Computed values

MACE-MPA-0+D3(BJ) (machine-learned potential) gives hexagonal CdSe (+1.2% uniaxial strain parallel to [11̄00]) an energy relative to the unstrained structure of 0.425 meV atom⁻¹ and a uniaxial stress (+ tensile, − compressive) of 0.398 GPa.
PBEsol predicts that TiMnCo4Si2 [P4/nmm] has a formation energy of -0.60 eV atom⁻¹.
LDA predicts that NbSnS4 [P2/m] (remark: doubtful: it includes the strain energy of another functional's geometry) has a formation energy of -0.77 eV atom⁻¹.
PET-OMat-S (machine-learned potential) predicts that tetragonal TaCo₂Al₃ [P4/mmm, no. 123] has a formation energy of -0.48 eV atom⁻¹.
PBEsol+SOC gives tetragonal Pb₃Mg₂S₅ [I4/mmm, no. 139] (remark: doubtful: it includes the strain energy of another functional's geometry) a formation energy of -0.78 eV atom⁻¹.
MACE-MPA-0 (machine-learned potential) predicts that monoclinic RbKTe₅ [Cm, no. 8] has a GH of 4.80 GPa, a modulus of elasticity (Hill average) of 12.85 GPa, a VRH Poisson's ratio of 0.339, a longitudinal wave speed cL in a polycrystal of 2.093 km s⁻¹, a S-wave velocity of the polycrystalline material of 1.034 km s⁻¹ and a θD from the mean sound velocity of 100.8 K.
LDA predicts that tetragonal Hf₄TiBN₄ [I4/m, no. 87] has a calculated energy band gap of 0.00 eV.
r2SCAN gives triclinic La₄PdPt₃Si₄ [P1, no. 1] (C2 site ordering) a cell volume per atom of 22.3 Å³ per atom.
r²SCAN+rVV10 predicts that orthorhombic Hf₂ZrMoN₂ [Amm2, no. 38] has a cell volume per atom of 14.5 Å³ per atom.
PET-OMAD-S (machine-learned potential) gives Hg3STe2 [Imm2] a formation energy of -0.14 eV atom⁻¹.
r2SCAN predicts that tetragonal Cs₂LuInI₆ [P4/mmm, no. 123] (P4/mmm ordering, 33% unlike pairs) has an energy relative to the ordered Fm3̄m structure of 84.13 meV atom⁻¹.
r2SCAN gives rhombohedral In₄Al₃P₆Sb [R3m, no. 160] a cell volume per atom of 24.6 Å³ per atom.
HSE06 gives LuVO₃ perovskite (P = 10 GPa) a largest local spin magnetic moment μ_spin of 1.844 μ_B. Experiment gives LuVO3 (distorted perovskite, Pnma) at ambient pressure an ordered moment of 1.18 μB (for V, 4.2 K, neutron diffraction).
PET-OMAD-S (machine-learned potential) gives Ag2MgSnSTe3 [Cc] (on the lattice of Ag2CdSnSTe3) a GH of 13.18 GPa, a modulus of elasticity (Hill average) of 35.56 GPa, a VRH Poisson's ratio of 0.349, a longitudinal wave speed cL in a polycrystal of 3.275 km s⁻¹, a S-wave velocity of the polycrystalline material of 1.578 km s⁻¹ and a θD from the mean sound velocity of 169.3 K.
MACE-MPA-0 (machine-learned potential) gives ZrSn2 [P6422] a cell volume per atom of 23.3 Å³ per atom.
RPA@r²SCAN gives monoclinic Sr₂SnH₈ [C2/m, no. 12] a formation energy of -0.15 eV atom⁻¹.
HSE06+D3 gives orthorhombic WSeS [Imm2, no. 44] a cell volume per atom of 19.1 Å³ per atom.
rev-vdW-DF2 predicts that triclinic C₄H₈N₃O₄As [P1, no. 1] (remark: doubtful) has a conduction-band effective mass of 5.03 m0.
PBEsol gives tetragonal Ta₅VAu₂ [P4̄m2, no. 115] an electronic DOS in a window of about ±0.2 eV centered on the Fermi energy of 1.222 states/eV per atom, a degree of spin polarisation around EF of 13.03 % and a largest local spin magnetic moment μ_spin of 0.944 μ_B.
HSE06 predicts that cubic C₁₂O₁₂Ru₄S₄ [I4̄3m, no. 217] (P = 4.5 GPa) has a calculated energy band gap of 3.51 eV.
EAM (force field) gives A15 Ta3Au [Pm-3n] (-2% biaxial strain in the (111) plane) a cell volume per atom of 18.7 Å³ per atom. As measured, unstrained Ta3Au (Pm-3n) has a volume of 17.78 Å³/atom (diffraction).
r2SCAN predicts that trigonal Ti₃VC₂P₂ [P3̄m1, no. 164] has a lattice parameter along the a axis of 3.155 Å, a c of 22.57 Å, a calculated density of 4.790 g/cm³, an average nearest-neighbor distance ⟨dNN⟩ of 2.221 Å, a shortest V–neighbor distance in the first coordination shell of 2.116 Å and a longest center-to-vertex distance in the V coordination polyhedron of 2.116 Å.
r2SCAN gives chalcopyrite CdSnAs₂ (+2% uniaxial strain parallel to [100]) an energy relative to the unstrained structure of 1.560 meV atom⁻¹ and a uniaxial stress (+ tensile, − compressive) of 0.945 GPa.
r2SCAN gives orthorhombic Pd₃Au₂Al [Cmmm, no. 65] ((001) biaxial strain, ε = -1%) a longest center-to-vertex distance in the Pd coordination polyhedron of 3.222 Å and a perpendicular strain ε⊥ along the (001) normal of 1.593 %.
HSE06+BSE gives KBa2O6Cl [R-3m] a binding energy of the lowest zero-momentum exciton of 1.463 eV.
r²SCAN+rVV10 predicts that monoclinic NbWS₄ [P2/m, no. 10] has a RI at 193 nm of 2.403 and an optical extinction coefficient at a wavelength of 193 nm of 2.161.
r2SCAN predicts that KBaHgSb [P4/nmm] (remark: doubtful) has an optical extinction coefficient at a wavelength of 589 nm of 2.752.
HSE06+D3 predicts that monoclinic GaBr₂I [C2/m, no. 12] has a calculated density of 4.689 g/cm³, an average nearest-neighbor distance ⟨dNN⟩ of 2.598 Å, a lattice parameter along the a axis of 6.496 Å, a cell parameter along the b axis of 11.75 Å, a c of 6.855 Å and a lattice parameter β (conventional cell) of 105.2 °.
r²SCAN+D3(BJ)+SOC gives orthorhombic Se [Cmme, no. 67] a cell volume per atom of 29.7 Å³ per atom. In experiments on Se (P21/c), the volume is 30.13 Å³/atom (diffraction).
LDA gives monoclinic CoFCl [P2₁/m, no. 11] (↑↑↓↓) a largest local spin magnetic moment μ_spin of 2.385 μ_B and an energy relative to the state initialized with parallel spins of 125.9 meV per Co atom.
LDA gives tetragonal YRh₂P₂ [P4/nmm, no. 129] an electronic DOS in a window of about ±0.2 eV centered on the Fermi energy of 0.506 states/eV per atom.
PBEsol predicts that tetragonal Ru₂Co₃PtAl₆ [P4/mmm, no. 123] has a cell volume per atom of 12.5 Å³ per atom.